formula & space group & system & method & theoretical min. direct gap [eV] & lab value \\
\hline
half-Heusler titanium cobalt antimonide & - & +1.2% isotropic strain within the (111) plane & GW (G0W0@PBE) & 1.915 & - \\
Sc2TaVO8 & I-4 & -1% biaxial strain in the (001) plane & B3LYP & 4.393 & - \\
BiInBr6 & - & sheet, +1.2% biaxial strain in its plane & PBE & 3.066 & - \\
HfGeSi₂O₈ & Pmmm & at a pressure of 20 GPa & HSE06@PBE & 3.897 & - \\
Cd4Hg2SSe5 & P3m1 & -0.8% biaxial strain in the (11-20) plane & HSE06+D3(BJ) & 0.715 & - \\
SrPbZrTiO₆ & P4mm & [001] axis strained uniaxially by +3% & HSE06 & 3.937 & - \\
SnPtS4 & P-3m1 & - & GW (G0W0@PBE) & 1.994 & - \\
lead strontium zirconium oxide (PbSrZr₂O₆) & Pmm2 & - & PBEsol & 3.278 & - \\
As₂SeS₂ & - & free-standing 2D crystal & BLYP & 2.077 & - \\
vaterite calcium carbonate (Ama2 model) & - & at a pressure of 2.5 GPa & LDA & 4.765 & - \\
InAl2As3 & C222 & +1.6% uniaxial strain along [010], other dimensions held & HSE06@PBE & 1.674 & - \\
magnesium mercury zinc oxide (Mg₂HgZnO₄) & Amm2 & - & PBE & 0.683 & - \\
AlGaB₄N₆ & Pm & -3% isotropic strain within the (001) plane & HSE06@PBE & 3.789 & - \\
B1 aluminum nitride & - & - & PBE0+D3(BJ) & 7.925 & AlN (F-43m): smallest direct gap = 5.93 eV (film, spectroscopic ellipsometry) \\
wurtzite aluminum phosphide & - & - & r2SCAN+D3(BJ) & 2.855 & AlP (phase not stated): smallest direct gap = 3.62 eV (77 K) \\
scandium gallium aluminum sulfide (Sc₂GaAlS₆) & R3 & - & WC & 1.826 & - \\
magnesium zinc oxide (MgZn₃O₄) & Amm2 & [010] axis strained uniaxially by -3.6% & r2SCAN+D3(BJ) & 1.681 & Mg0.25Zn0.75O (alloy, wurtzite, P63mc): band gap = 3.8 eV (film, 300 K, optical absorption) \\
cubic hafnium oxide & Fm3̄m & - & GW (G0W0@PBE) & 5.185 & HfO2 (monoclinic, P21/c): smallest direct gap = 5.61 eV (powder, 300 K, diffuse reflectance) \\
PbSnO3 & P4mm & - & GW (G0W0@PBE) & 2.977 & PbSnO3 (Fd-3m): band gap = 2.8 eV (powder, UV-vis diffuse reflectance) \\
51R-silicon carbide & - & [0001] axis strained uniaxially by +0.75% & r2SCAN & 3.511 & unstrained SiC (3C, F-43m): smallest direct gap = 6.0 eV (298 K) \\
BaMgOS & R3m & same cell size and shape as SrMgOS & HSE06@PBE & 3.967 & - \\
Sr₂H₂ClBr & P4mm & at a pressure of 8 GPa & GW (G0W0@LDA) & 5.261 & - \\
wurtzite gallium antimonide & - & at a pressure of 2 GPa & HSE06 & 0.841 & GaSb (P63mc): band gap = 0.84 eV (nanostructure, monochromated valence EELS onset) \\
Au2ClBr & I41md & -3.6% biaxial strain in the (001) plane & PBE0@PBE & 3.499 & - \\